{"formula": "Sc4C2SbP", "sg": "P-6m2", "xc": "DFT-PBEsol", "elastic constant C33 [GPa]": 220.5, "elastic constant C44 [GPa]": 70.93, "polycrystalline Poisson's ratio ν (Hill average)": 0.287, "polycrystalline longitudinal sound velocity [km/s]": 6.396, "transverse elastic wave velocity in the polycrystal [km/s]": 3.493, "Debye characteristic temperature from elastic data [K]": 456.5}
{"formula": "CdAs2", "sg": "I4122", "xc": "DFT (r2SCAN)", "elastic constant C33 [GPa]": 92.01, "elastic constant C44 [GPa]": 33.25, "polycrystalline Poisson's ratio ν (Hill average)": 0.289}
{"formula": "Ru3InSi2", "sg": "P4/mmm", "xc": "DFT-PBEsol", "elastic constant C33 [GPa]": 316.4, "elastic constant C44 [GPa]": 76.20, "direction-averaged Drude plasma frequency [eV]": 5.532, "Drude plasma frequency for light polarized in the basal plane [eV]": 5.856, "c-axis unscreened plasma energy [eV]": 4.818, "direction-averaged resistivity scaling figure of merit (ρ0λ) [10⁻¹⁶ Ω m²]": 11.00}
{"formula": "Rb2LiRhBr6", "sg": "P-3m1", "xc": "DFT-PBEsol", "elastic constant C33 [GPa]": 22.80, "elastic constant C44 [GPa]": 1.62, "polycrystalline Poisson's ratio ν (Hill average)": 0.318, "polycrystalline longitudinal sound velocity [km/s]": 2.060, "transverse elastic wave velocity in the polycrystal [km/s]": 1.063, "Debye characteristic temperature from elastic data [K]": 115.0}
{"formula": "Sr2AuO2Br", "sg": "R-3m", "xc": "DFT-PBEsol", "elastic constant C33 [GPa]": 84.14, "elastic constant C44 [GPa]": 14.28, "polycrystalline Poisson's ratio ν (Hill average)": 0.346, "polycrystalline longitudinal sound velocity [km/s]": 3.586, "transverse elastic wave velocity in the polycrystal [km/s]": 1.738, "Debye characteristic temperature from elastic data [K]": 205.8}
{"formula": "CaSO4 (calcium sulfate)", "sg": "I41/amd", "experiment": "CaSO4 (Cmcm): longitudinal speed of sound 5.631 km/s (295 K, Voigt-Reuss-Hill average of measured elastic constants); CaSO4 (anhydrite, Cmcm): Poisson's ratio 0.28, transverse speed of sound 3.13 km/s (isotropic polycrystal average)", "xc": "DFT-PBEsol", "elastic constant C33 [GPa]": 221.7, "elastic constant C44 [GPa]": 42.92, "polycrystalline Poisson's ratio ν (Hill average)": 0.308, "polycrystalline longitudinal sound velocity [km/s]": 6.365, "transverse elastic wave velocity in the polycrystal [km/s]": 3.351, "Debye characteristic temperature from elastic data [K]": 483.3}
{"formula": "TiAg2Ga", "sg": "P63/mmc", "xc": "DFT-PBEsol", "elastic constant C33 [GPa]": 207.0, "elastic constant C44 [GPa]": 38.83, "polycrystalline Poisson's ratio ν (Hill average)": 0.348, "polycrystalline longitudinal sound velocity [km/s]": 4.660, "transverse elastic wave velocity in the polycrystal [km/s]": 2.250, "Debye characteristic temperature from elastic data [K]": 293.5}
{"formula": "WTaRu6", "sg": "P-6m2", "xc": "DFT-PBEsol", "elastic constant C33 [GPa]": 568.9, "elastic constant C44 [GPa]": 154.4, "polycrystalline Poisson's ratio ν (Hill average)": 0.302, "polycrystalline longitudinal sound velocity [km/s]": 6.007, "transverse elastic wave velocity in the polycrystal [km/s]": 3.198, "Debye characteristic temperature from elastic data [K]": 440.4}
{"formula": "BaCaBiF", "sg": "P4/nmm", "xc": "BEEF-vdW", "elastic constant C33 [GPa]": 35.12, "elastic constant C44 [GPa]": 13.34, "polycrystalline Poisson's ratio ν (Hill average)": 0.287, "polycrystalline longitudinal sound velocity [km/s]": 2.941, "transverse elastic wave velocity in the polycrystal [km/s]": 1.609, "Debye characteristic temperature from elastic data [K]": 168.1}
{"formula": "Ca4BiSe2I", "sg": "I4/mmm", "xc": "DFT-PBEsol", "elastic constant C33 [GPa]": 83.44, "elastic constant C44 [GPa]": 18.10, "polycrystalline Poisson's ratio ν (Hill average)": 0.237, "polycrystalline longitudinal sound velocity [km/s]": 3.973, "transverse elastic wave velocity in the polycrystal [km/s]": 2.332, "Debye characteristic temperature from elastic data [K]": 250.1}
{"formula": "Ru3Al2Sn", "sg": "P-3m1", "xc": "DFT-PBEsol", "elastic constant C33 [GPa]": 369.0, "elastic constant C44 [GPa]": 102.6, "polycrystalline Poisson's ratio ν (Hill average)": 0.288, "polycrystalline longitudinal sound velocity [km/s]": 6.207, "transverse elastic wave velocity in the polycrystal [km/s]": 3.387, "Debye characteristic temperature from elastic data [K]": 464.3}
{"formula": "Y2IrCuC", "sg": "P4/mmm", "xc": "DFT-PBEsol", "elastic constant C33 [GPa]": 478.1, "elastic constant C44 [GPa]": 38.98, "direction-averaged Drude plasma frequency [eV]": 4.024, "Drude plasma frequency for light polarized in the basal plane [eV]": 3.904, "c-axis unscreened plasma energy [eV]": 4.252, "direction-averaged resistivity scaling figure of merit (ρ0λ) [10⁻¹⁶ Ω m²]": 19.30}
{"formula": "Na4OCl2", "sg": "I4/mmm", "xc": "N12", "elastic constant C33 [GPa]": 61.78, "elastic constant C44 [GPa]": 15.81, "polycrystalline Poisson's ratio ν (Hill average)": 0.249, "polycrystalline longitudinal sound velocity [km/s]": 5.030, "transverse elastic wave velocity in the polycrystal [km/s]": 2.908, "Debye characteristic temperature from elastic data [K]": 355.8}
{"formula": "RuPt2Al4", "sg": "R-3m", "xc": "hybrid DFT (HSE06)", "elastic constant C33 [GPa]": 312.6, "elastic constant C44 [GPa]": 87.45, "polycrystalline Poisson's ratio ν (Hill average)": 0.275, "polycrystalline longitudinal sound velocity [km/s]": 5.702, "transverse elastic wave velocity in the polycrystal [km/s]": 3.175, "Debye characteristic temperature from elastic data [K]": 426.9}
{"formula": "K2NaAuO", "sg": "P4/mmm", "xc": "SOGGA11", "elastic constant C33 [GPa]": 34.00, "elastic constant C44 [GPa]": 10.87, "polycrystalline Poisson's ratio ν (Hill average)": 0.240, "polycrystalline longitudinal sound velocity [km/s]": 2.962, "transverse elastic wave velocity in the polycrystal [km/s]": 1.732, "Debye characteristic temperature from elastic data [K]": 178.4}
{"formula": "Ba2SrAs2", "sg": "P-3m1", "xc": "DFT-PBEsol", "elastic constant C33 [GPa]": 47.31, "elastic constant C44 [GPa]": 18.93, "polycrystalline Poisson's ratio ν (Hill average)": 0.324, "polycrystalline longitudinal sound velocity [km/s]": 3.275, "transverse elastic wave velocity in the polycrystal [km/s]": 1.673, "Debye characteristic temperature from elastic data [K]": 170.6}